formula	symmetry	system	method	remark	result	experiment
Mg5Y	Cmmm	+3.6% shear strain between [001] and [100]	DFT-PBEsol	-	density of states N(E) averaged over approximately E_F ± 0.2 eV 0.604 states/eV per atom; total energy per atom referenced to zero strain 3.148 meV atom⁻¹; shearing stress (τ) 1.190 GPa	-
monoclinic Ru2O5	#12	-	DFT (r2SCAN)	-	lowest ω_opt(Γ) (< 0 if imaginary) 170.3 cm⁻¹	-
ZrNbTi2N4	Pmm2	on the lattice of ZrNbW2N4	hybrid DFT (HSE06)	-	calculated VBM–CBM gap 0.00 eV	-
cubic NbAl	#227	-	DFT-PBEsol	-	lowest ω_opt(Γ) (< 0 if imaginary) 194.3 cm⁻¹	-
tetragonal InGa3P2Sb2	#115	-	PET-OMAD-S (machine-learned potential)	without LO-TO splitting	highest optical phonon frequency at Γ 318 cm⁻¹	-
rhombohedral Sc3N2	#166	-	PET-OMat-S (machine-learned potential)	-	second-order elastic constant C44 4.18 GPa; VRH Poisson's ratio 0.360	-
tetragonal BaCuIn5	#123	-	MACE-MPA-0 (machine-learned potential)	without LO-TO splitting	highest optical phonon frequency at Γ 126 cm⁻¹	-
cubic Ni4AlGe3	#229	-	hybrid DFT (HSE06)	-	density of states N(E) averaged over approximately E_F ± 0.4 eV 0.252 states/eV per atom; Γ-point frequency of the computational cell's topmost phonon branch 288.0 cm⁻¹; E_mix (ref. NiAl and NiGe, both Pm-3m) -19.76 meV atom⁻¹	-
tetragonal Nb7Au	#123	under an applied pressure of 8 GPa	DFT (r2SCAN)	-	lattice parameter a 6.429 angstrom; unit-cell parameter c 3.328 angstrom; ρ 10.23 g/cm^3; mean nearest-neighbour distance 2.797 angstrom; shortest Au–X distance (X in the first shell) 2.857 angstrom; largest Au–ligand distance in the first coordination shell 3.328 angstrom	-
monoclinic InGa3AsSb3	#8	-	TASK	-	density of states N(E) averaged over approximately E_F ± 0.2 eV 0.348 states/eV per atom	-
tetragonal In (indium metal)	#139	ε_[001] = +1%, uniaxial	DFT-PBEsol	-	electron-phonon resistivity at 300 K 7.6 μΩ·cm	unstrained In (body-centered tetragonal, I4/mmm): resistivity = 8 μΩ cm (273 K)
rhombohedral Co2NiGe2	#160	ε_[11-20] = +1.6%, uniaxial	MS-PBEl	-	density of states N(E) averaged over approximately E_F ± 0.2 eV 0.523 states/eV per atom	-
NaAu3TiS4	P-43m	-	PET-MAD-S 1.6 (machine-learned potential)	-	formation energy per atom -0.69 eV per atom	-
hexagonal FrLuO2	#194	-	hybrid DFT (HSE06)	-	calculated VBM–CBM gap 3.80 eV	-
monoclinic Mg3CdO4	#12	-	DFT-PBEsol	-	formation energy per atom -2.30 eV per atom	-
orthorhombic Ca3PbSe4	#47	-	r2SCAN+SOC	-	average volume per atom 27.1 A^3/atom	-
monoclinic Sr5MgSe4S2	#12	-	DFT-PBEsol	-	incompressibility 49 GPa	-
tetragonal AgGa2Ge	#123	-	DFT-PBEsol	-	basal-plane ρλ 7.809 10⁻¹⁶ Ω m²; ρ_0λ along c 7.162 10⁻¹⁶ Ω m²; VRH Poisson's ratio 0.444; longitudinal sound velocity v_l (polycrystalline) 3.442 km s⁻¹; polycrystalline transverse sound velocity 1.090 km s⁻¹; θ_D from the mean sound velocity 142.1 K	-
cubic VRuRhZn	#216	-	DFT (r2SCAN)	-	average volume per atom 13.2 A^3/atom	-
hexagonal TaRu3	#194	-	DFT-PBEsol	-	ρ 14.03 g/cm^3; mean nearest-neighbour distance 2.690 angstrom; lattice parameter a 5.524 angstrom; unit-cell parameter c 4.338 angstrom; mean distance between the tantalum site and the 12 closest atoms 2.729 angstrom	-
orthorhombic MgCa3O4	#65	-	DFT (LDA)	-	average volume per atom 12.2 A^3/atom	-
tetragonal MoAlSb	#107	-	AM05	-	average volume per atom 17.0 A^3/atom	-
tetragonal Li5PS	#123	-	DFT (r2SCAN)	-	formation energy per atom -1.06 eV per atom	-
trigonal ScIn3Ga2N6	#156	-	DD-RSH-CAM	-	calculated VBM–CBM gap 1.99 eV	-
orthorhombic Sc2Ni2Ga	#71	cell parameters taken from Sc2Ni2Si	DFT (r2SCAN)	-	lowest ω_opt(Γ) (< 0 if imaginary) 110.3 cm⁻¹	-
rhombohedral Al2Ga3P4Sb	#160	-	DFT (r2SCAN)	-	ρ 3.850 g/cm^3; mean nearest-neighbour distance 2.387 angstrom; lattice parameter a 3.956 angstrom; unit-cell parameter c 48.57 angstrom; average distance from the Ga site to its first coordination shell 2.421 angstrom	-
rhombohedral SrPbSn2O6	#146	-	PBEsol+D3(BJ)	-	average volume per atom 14.6 A^3/atom	-
W2AlC	P63/mmc	-2.25% biaxial strain in the (10-10) plane, other dimensions held	hybrid DFT (HSE06)	without LO-TO splitting	highest optical phonon frequency at Γ 755 cm⁻¹	-
hexagonal NiSn	#194	ε_[0001] = +0.75%, uniaxial	DFT (r2SCAN)	-	lattice parameter a 3.936 angstrom; unit-cell parameter c 5.081 angstrom; ρ 8.641 g/cm^3; mean nearest-neighbour distance 2.572 angstrom; shortest Sn–X distance (X in the first shell) 2.604 angstrom; largest Sn–ligand distance in the first coordination shell 2.604 angstrom	unstrained NiSn (NiAs type, P63/mmc): a = 4.05, c = 5.12 Å
Ba2MgInZn2Ga4	C222	-	r2SCAN+D3(BJ)	-	density of states N(E) averaged over approximately E_F ± 0.4 eV 0.366 states/eV per atom; E_mix (ref. BaMgZnGa2 and BaInZnGa2, both I-4m2) -12.21 meV atom⁻¹	-
tetragonal RuSn2	#140	biaxially strained by -0.8% in the (100) plane	DFT (r2SCAN)	-	average volume per atom 19.4 A^3/atom	unstrained RuSn2 (I4/mcm): volume = 19.37 Å³/atom (diffraction)
tetragonal TiNi (titanium nickelide)	#129	-	HISS	-	density of states N(E) averaged over approximately E_F ± 0.2 eV 0.835 states/eV per atom; Fermi-surface average of v_F 2.908 10⁵ m/s	-